Computed values

PBE predicts that Cr3MoO8 (P2/m) (-1.6% uniaxial strain along [001]) has a total magnetic moment per atom of 0.59 μB per atom.
LDA gives AlTi4CuSe8 (F-43m) a total magnetic moment per atom of 0.10 μB per atom.
PBE+U predicts that MnZnAg2F7 (Imma) has a total magnetic moment per atom of 0.36 μB per atom.
r²SCAN gives InFeRbF6 (Imma) a total magnetic moment per atom of 0.00 μB per atom.
PBEsol predicts that PtCo6Mn (P4/mmm) (+1.5% biaxial strain in the (100) plane, other dimensions held) has a total magnetic moment per atom of 1.44 μB per atom.
PBEsol+U gives MnRb2Te2 (Ibam) (at 8 GPa) a total magnetic moment per atom of 1.00 μB per atom.
SCAN gives In2Os2O7 (Fd-3m) (on the lattice of Bi2Os2O7) a total magnetic moment per atom of 0.36 μB per atom.
LDA predicts that PdCo3Fe4 (Cmmm) has a total magnetic moment per atom of 2.10 μB per atom.
PBE gives RuTiPb2O6 (Pmm2) a total magnetic moment per atom of 0.09 μB per atom.
r²SCAN gives CrMgK2F7 (Imma) a total magnetic moment per atom of 0.27 μB per atom.
PBE predicts that Cr2CN (P4/mmm) (remark: not the ground state) has a total magnetic moment per atom of 0.85 μB per atom.
PBE+U gives Cr2La2SiO9 (C2/m) a total magnetic moment per atom of 0.29 μB per atom.
LDA (VWN) predicts that tetragonal rutile vanadium dioxide (+2.25% shear strain between [001] and [110]) has a total magnetic moment per atom of 0.32 μB per atom.
PBE predicts that ordered EuGa0.5Al1.5 (R-3m) (-1.5% biaxial strain in the (0001) plane) has a total magnetic moment per atom of 2.32 μB per atom.
PBEsol gives TiTaHf2O8 (Pmm2) a total magnetic moment per atom of 0.06 μB per atom.
r²SCAN predicts that MnAgK2F6 (Fm-3m) has a total magnetic moment per atom of 0.40 μB per atom.
LDA predicts that Cd3Mn3O8 (C2/m) (+1.5% uniaxial strain along [010]) has a total magnetic moment per atom of 0.78 μB per atom.
PBEsol gives KLiCrCl6 (F-43m) a total magnetic moment per atom of 0.22 μB per atom.
PBEsol predicts that CoRu2Ir (P-6m2) (remark: doubtful) has a total magnetic moment per atom of 0.28 μB per atom.
PBE+U predicts that Zn4Ir2Gd5 (Pbam) has a total magnetic moment per atom of 3.32 μB per atom.
r²SCAN predicts that Ba2NiGaF9 (P21) has a total magnetic moment per atom of 0.15 μB per atom.
PBEsol gives FeCo2 (P-6m2) (+2.4% biaxial strain in the (0001) plane) (remark: doubtful) a total magnetic moment per atom of 1.79 μB per atom.
PBE predicts that V2GdGe2 (I4/mmm) has a total magnetic moment per atom of 1.41 μB per atom.
PBE gives antiperovskite RhFe3N (+0.5% biaxial strain in the (001) plane) a total magnetic moment per atom of 1.82 μB per atom. When unstrained RhFe3N (Pm-3m) is measured, the net moment is 1.66 μB/atom (from the saturation magnetisation).